VOClF (Cc) | r2SCAN+U | magnetic moment per atom 0.00 Bohr magnetons per atom
KSbAs$_2$O$_8$ (P$\bar{3}$) | HSE06 | theoretical bandgap 4.40 eV
Mg$_2$SiS$_4$ (Pna2$_1$), treated as non-magnetic | r2SCANh | formation enthalpy -1.28 eV/atom
ordered Mg$_{0.8}$Cd$_{0.2}$S (I4/m) | HSEsol | theoretical minimum direct band gap 3.25 eV | ρ$_{calc}$ 3.46 g/cm^3 | energy above the lowest-energy combination of other phases 32 meV/atom
zinc-blende manganous oxide, double counting: following, kelvin: 600 | PBEsol+DMFT at 600 K | DMFT magnetic-ion character of the band-edge states (lesser of the two edge values, 0 if there is no gap or a broad band defines it) 0.0 %
SnHgK$_2$Se$_4$ (I$\bar{4}$2m) | HSE06 | theoretical bandgap 2.43 eV [measured: SnHgK2Se4 (tetragonal): band gap = 2.01 eV]
CsTaB2O6 (Pmn21) | PBE | mean atomic volume 15.1 Å3/atom [measured: volume = 14.41 Å³/atom (diffraction)]
Li$_3$B$_{13}$N$_{14}$ (P1) | r2SCANh | theoretical minimum direct band gap 3.99 eV | ρ$_{calc}$ 2.06 g/cm^3 | energy above the lowest-energy combination of other phases 32 meV/atom